DFT results

At the DFT (LDA) level, HfPdSe4 [P2/m] (remark: doubtful: it includes the strain energy of another functional's geometry) shows an E_f of -0.72 eV per atom. According to MACE-MPA-0 (machine-learned potential), AgZr2 [No. 65] has a volume per atom of 20.8 Å³/atom. Experiment gives AgZr2 (I4/mmm) a volume of 21.08 Å³/atom (diffraction). At the SevenNet-l3i5 (machine-learned potential) level, Au2CuGe3 [No. 164] shows an E_f of 0.04 eV per atom. According to rigid-ion Morse (force field), MgSiO3 [C2/m] (remark: without LO-TO splitting) has a highest Γ-point phonon frequency of 983 cm-1. In the lab, MgSiO3 (R-3) shows a highest zone-centre phonon of 802 cm⁻¹ (powder, 293 K, Raman spectroscopy). At the DFT-PBEsol level, Sc2HfO5 [No. 36] shows an average electron effective mass of 1.72 m₀. According to hybrid DFT (HSE06), TiPtSi [No. 216] has a calculated bandgap energy of 1.69 eV. At the PBE+D3(BJ) level, WMo2VTe8 [No. 6] (+2.4% biaxial strain in the (001) plane) shows a lattice constant a of 6.469 Å, a lattice parameter b of 3.553 Å, a unit-cell edge length c of 12.88 Å, a mass density of 8.141 g/cc, a mean nearest-neighbour distance of 2.722 Å and a shortest Te–X distance (X in the first shell) of 2.659 Å. At the DFT (r2SCAN) level, GeSe [No. 216] shows a volume per atom of 30.9 Å³/atom. In the lab, GeSe (Pnma) shows a volume of 22.91 Å³/atom (diffraction).